tetragonal AuGaTe₂ in I-42d, ε_[110] = +3.6%, uniaxial; r²SCAN0; mean atomic volume 29.8 Å³/atom
monoclinic CuAs₃O₈ in C2/m; SevenNet-0 (machine-learned potential); mean atomic volume 14.3 Å³/atom
TiSi in Cmcm; SOGGA; mean atomic volume 14.4 Å³/atom
ZnHg3S4 in Amm2; PBEsol; mean atomic volume 24.9 Å³/atom
zincblende SiGe; HISS; mean atomic volume 21.0 Å³/atom
HfTi2S4Se2 in P-3m1; HSE06+D3(BJ); mean atomic volume 19.9 Å³/atom
CrMo3Ru2 in R-3m, +2.4% biaxial strain in the (11-20) plane; MACE-MPA-0 (machine-learned potential); mean atomic volume 14.9 Å³/atom
monoclinic scandium niobate in C2/m, under biaxial strain of +2.4% in the (001) plane; r²SCAN+D3(BJ)-ATM; mean atomic volume 14.1 Å³/atom
rock-salt ZnO in Fm-3m, +0.75% uniaxial strain along [001]; PBEsol; mean atomic volume 9.7 Å³/atom; vs experimental value: unstrained ZnO (P63mc): volume 11.90 Å³/atom (298 K, diffraction)
tetragonal KAgO in P4/nmm; r²SCAN; mean atomic volume 17.1 Å³/atom; vs experimental value: KAgO (I-4m2): volume 22.20 Å³/atom (diffraction)
Ti5Mo3 in Im-3m; EAM (force field); mean atomic volume 16.7 Å³/atom
tetragonal AgCuIn₂Te₄ in I-4, at a pressure of 1 GPa; OFR2; mean atomic volume 30.7 Å³/atom